In experiments on Ti (Im-3m), the volume is 17.68 Å³/atom (298 K, diffraction). We ran PBE on beta-titanium and found that its volume is 17 A^3/atom.

Experiment gives CuInO2 (R-3m) a volume of 13.60 Å³/atom (diffraction). When 2H-copper indium oxide (P6<sub>3</sub>/mmc) is calculated with optB86b-vdW+U, the volume is 14 A^3/atom.

When tetragonal BaSnZr<sub>2</sub>O<sub>6</sub> (P4/mmm) is calculated with PBE+U, the volume is 15 A^3/atom.

When cubic GeTiO<sub>4</sub> (F-43m) ((001)-plane biaxial strain: -3%) is calculated with r2SCAN, the volume is 23 A^3/atom.

We ran PET-MAD-S 1.6 (machine-learned potential) on chalcopyrite zinc silicon diarsenide (I-42d) ((100)-plane biaxial strain: -3%) and found that its volume is 21 A^3/atom.

Experimentally, TiH2 (Fm-3m) at ambient pressure has a volume of 7.25 Å³/atom (diffraction). We ran PBE on delta-titanium(II) hydride (Fm-3m) (under 9 GPa pressure) and found that its volume is 7 A^3/atom.

We ran PBEsol on hexagonal Ta<sub>5</sub>MoN<sub>6</sub> (P-6m2) ((0001)-plane biaxial strain: +1.2%) and found that its volume is 11 A^3/atom.

We ran SevenNet-l3i5 (machine-learned potential) on LuCoGa5 (P4/mmm) (-1% uniaxial strain along [001]) and found that its volume is 17 A^3/atom.